Calculated properties

TiSTe, freestanding sheet, uniaxially strained by +1% along a shortest lattice vector by r2SCAN meta-GGA (remark: doubtful) => work function φ 5.0 eV
GaBP2 [No. 156], biaxial ε∥ = -0.8%, (0001) plane by DFT (PBEsol) (remark: without LO-TO splitting) => maximum zone-center phonon frequency (no LO-TO splitting) 710 cm-1
Au [No. 225] by DFT (PBEsol) => stiffness matrix element C44 35.41 GPa, isotropic Poisson ratio (VRH) 0.435, longitudinal acoustic velocity (polycrystalline average) 3.283 km s⁻¹, polycrystalline shear wave velocity 1.116 km s⁻¹, elastic Debye temperature θD 147.0 K; vs experiment: C44 42.4 GPa (fcc, single crystal, 300 K), Poisson's ratio 0.42 (fcc), longitudinal speed of sound 3.24 km/s (293 K, hard drawn), transverse speed of sound 1.2 km/s (polycrystal, 295 K), Debye temperature 165 K (low-temperature value)
wurtzite InP [P63mc] by GFN1-xTB (tight binding) => V/N 27 Å³/atom; vs experiment: InP (F-43m): volume 25.41 Å³/atom (diffraction)
ordered SnCd0.5Zn0.5O2 [No. 123] by DFT-LDA => stiffness matrix element C33 219.0 GPa, stiffness matrix element C44 35.77 GPa, isotropic Poisson ratio (VRH) 0.366, longitudinal acoustic velocity (polycrystalline average) 5.133 km s⁻¹, polycrystalline shear wave velocity 2.363 km s⁻¹, elastic Debye temperature θD 333.4 K
cubic TiS2 [Fd-3m], +2.25% biaxial strain in the (001) plane, other dimensions held by DFT (PBE) => lowest zone-centre optic mode frequency (negative when imaginary) -110.4 cm-1
S [No. 152], at 1.5 GPa by PBE+D3(BJ) => lattice constant a 4.058 angstrom, length of lattice vector c 4.447 angstrom, D_calc 2.519 g/cm^3, average nearest-neighbor distance 2.092 angstrom, average distance from the S site to its 6 nearest neighbors 2.854 angstrom; vs experiment: S (rhombic α, Fddd) at ambient pressure: density 2.07 g/cm³ (293 K)
wurtzite GaP [P63mc] by DFT (PBE) => K0 77 GPa; vs experiment: GaP (F-43m): bulk modulus 88.2 GPa (300 K, from measured elastic constants)
NiCuSn3 [P3m1] by DFT (PBEsol) (remark: doubtful: it includes the strain energy of another functional's geometry) => enthalpy of formation 0.0 eV/atom
μ-phase Ta7Fe6, biaxial ε∥ = -0.8%, (0001) plane by DFT (PBEsol) => lattice constant a 4.852 angstrom, length of lattice vector c 26.81 angstrom, D_calc 14.60 g/cm^3, average nearest-neighbor distance 2.540 angstrom, shortest Ta nearest-neighbour distance 2.530 angstrom, distance from tantalum to the furthest atom in its first coordination sphere 3.100 angstrom
B33 ZrNi [No. 63] by PW91 => V/N 17 Å³/atom; vs experiment: volume 16.65 Å³/atom (diffraction)
CaMnSSe [No. 8] by PET-OMat-S (machine-learned potential) => V/N 22 Å³/atom
ordered MgTe0.25Se0.75 [No. 215] by PET-OMAD-S (machine-learned potential) => GH 10.90 GPa, modulus of elasticity (Hill average) 30.11 GPa, stiffness matrix element C11 50.36 GPa, stiffness matrix element C12 38.19 GPa, stiffness matrix element C44 16.09 GPa, isotropic Poisson ratio (VRH) 0.381
orthorhombic YCrO3 by r2SCAN meta-GGA (remark: not the ground state; doubtful) => electron band mass 1.58 mₑ
Co3Cu3Sn2 [R3m] by MACE-MPA-0 (machine-learned potential) => V/N 15 Å³/atom
YP [Fm-3m] by DFT (PBEsol) => isotropic Poisson ratio (VRH) 0.225, longitudinal acoustic velocity (polycrystalline average) 6.198 km s⁻¹, polycrystalline shear wave velocity 3.693 km s⁻¹, elastic Debye temperature θD 434.4 K
InBiS2 [No. 187], at 1.5 GPa by r2SCAN+SOC (remark: doubtful) => density of electronic states g(E) within roughly 0.2 eV on either side of the Fermi level 0.191 states/eV per atom
V2TaMoS8 [P-6m2] by PBE+D3(BJ) => calculated electronic band gap 0.0 eV
RuCoAl2 [No. 107] by MACE-MPA-0 (machine-learned potential) => V/N 13 Å³/atom
Ir4SiGe3 [Cm], on the lattice of Co4SiGe3 by DFT (PBE) => calculated electronic band gap 0.0 eV
ordered W0.5Mo0.5 [No. 65], biaxial ε∥ = +0.75%, (010) plane by EAM (force field) => E_strain 2.795 meV atom⁻¹, average in-plane normal stress (+ tensile, − compressive) 3.712 GPa
ZrSb2 [No. 70], ε_biax = -2.25% in the (100) plane, all other strains zero by r2SCAN meta-GGA => density of electronic states g(E) within roughly 0.2 eV on either side of the Fermi level 0.580 states/eV per atom
CdNi2O4 [No. 227], biaxial ε∥ = -1.5%, (110) plane by DFT (PBEsol) => V/N 11 Å³/atom
klockmannite CuSe [P63/mmc], +3% biaxial strain in the (0001) plane by PET-MAD-S 1.6 (machine-learned potential) => E_strain 19.12 meV atom⁻¹, average in-plane normal stress (+ tensile, − compressive) 4.811 GPa